| Compound | Symmetry | System | Theory | Result | observed |
|---|---|---|---|---|---|
| Th2CN | R-3m, rhombohedral | - | PBE | heat of formation -0.9 eV atom⁻¹ | - |
| ThHfSi | I4/mmm, tetragonal | - | r²SCAN | computed band-gap energy 0.0 eV | - |
| Ra2ScGaO5 | P-6m2, hexagonal | - | r²SCAN | density 6.85 g/cc; energy above the convex hull of competing phases -11 meV per atom; cohesion energy 5.60 eV atom⁻¹ | - |
| PdCu5 | P-6m2, hexagonal | - | PBE | V/N 13 Å^3/atom | - |
| OV⁰ in 3C-SiC at (+2, +2, −2)% strain | - | - | r2SCAN with broken-symmetry determinants | E(S=0) − E(S=1) 0.17 eV | - |
| KAlS2 | I4/mcm, tetragonal | - | r²SCAN | density 2.35 g/cc; energy above the convex hull of competing phases 53 meV per atom; cohesion energy 4.06 eV atom⁻¹ | - |
| Ir(111) surface under +0.4% strain | - | - | RPBE with the computational hydrogen electrode | overpotential for oxygen electroreduction 0.846 V; η_HER 0.11 V | - |
| Cs2AgRhF6 | Fm-3m, cubic | - | r²SCAN | V/N 17 Å^3/atom | - |
| Hf2GaSb3 | P-4m2, tetragonal | (111) surface plane | PBE | surface formation energy 0.9 J/m2 | - |
| HfSnO3 | R-3 | (0001) surface | vdW-DF-cx | ionization energy 5.1 eV | - |
| thallium(I) phosphate (Tl3PO4) | P63, hexagonal | - | r2SCAN+rVV10 | heat of formation -1.7 eV atom⁻¹ | - |
| CsPt2 | P6/mmm, hexagonal | - | PBE | V/N 31 Å^3/atom | - |
| bismuth tellurochloride (BiTeCl) | P63mc, hexagonal | - | r2SCAN+rVV10 | density 6.23 g/cc; energy above the convex hull of competing phases -27 meV per atom; cohesion energy 2.84 eV atom⁻¹ | - |
| BaGa2H2 | P-3m1, trigonal | - | r²SCAN | V/N 18 Å^3/atom | volume 17.40 Å³/atom (diffraction) |
| wolframite-type GaTaO4 | P2/c | (010) surface | r²SCAN | surface formation energy 0.9 J/m2 | - |
| WMoC2 | Imm2, orthorhombic | - | r²SCAN | heat of formation -0.2 eV atom⁻¹ | - |
| rubidium cadmium chloride (RbCdCl3) | Pnma, orthorhombic | - | HSE06 | computed band-gap energy 5.1 eV | - |
| CuBe2GaTe4 | I-4, tetragonal | - | HSE06+D3 | computed band-gap energy 1.6 eV | - |
| BiRh2Te2 | P63/mmc, hexagonal | - | r²SCAN | magnetic moment per atom 0.0 Bohr magnetons per atom | - |
| CsHf3H4Te2 | P4/mmm | - | r2SCAN+rVV10 | heat of formation -0.6 eV atom⁻¹ | - |
| AcIn3 | Pm-3m | - | r2SCAN+rVV10 | magnetic moment per atom 0.0 Bohr magnetons per atom | - |
| Cd3Zn3(BO3)4 | R3, rhombohedral | ion: Mn2+, site: Cd | a hybrid's calculation of manganese's light (HSE06 ΔSCF on r2SCAN+U's structure, scaled to measurement) | emission energy E_em of Mn²⁺ 2.00 eV | - |
| lead iodide (PbI2) | R3m, rhombohedral | - | G₀W₀@r2SCAN | computed difference between the direct and fundamental G0W0 band gaps without excitonic effects 0.27 eV | - |
| B2 TiZn | - | - | r2SCAN+rVV10 | density 6.25 g/cc; cohesion energy 3.53 eV atom⁻¹; D(E_F) 0.218 per eV per atom | - |
| Pd8In2Po | P4/mmm | (001) surface | PET-MAD, on a structure that it relaxed and DFT didn't | ΔE_ads of C* (MLFF energy, MLFF-optimised geometry) 1.80 eV; E_ads(CO) from MLIP relaxation -1.57 eV; ΔE_ads(C) − ΔE_ads(CO) (MLIP energies, MLIP-relaxed geometry) 3.37 eV | - |
| BaRu2B2 | I4/mmm, tetragonal | (001) surface plane | r²SCAN | work function 1.6 eV | - |
| Ba5Pd3H2 | C2/m, monoclinic | (20-3) surface plane | r²SCAN | work function 2.2 eV | - |
| CaIrSi3 | I4mm, tetragonal | (100) surface plane | r²SCAN | surface formation energy 1.1 J/m2 | - |
| Sn in Al26Ga20B2N48 | - | - | VASP (PBEsol, Makov-Payne) | ε(+/−) depth -0.372 eV; effective electron correlation energy U 0.841 eV | - |
| W12HgC11 | P-6m2, hexagonal | (0001) surface plane, alternate slab termination | r²SCAN | work function 4.7 eV | - |
| NaCl-type scandium phosphide | - | - | r²SCAN | magnetic moment per atom 0.0 Bohr magnetons per atom | - |
| BaSrPdAg | Pmmn, orthorhombic | (001) surface plane | r²SCAN | surface formation energy 0.3 J/m2 | - |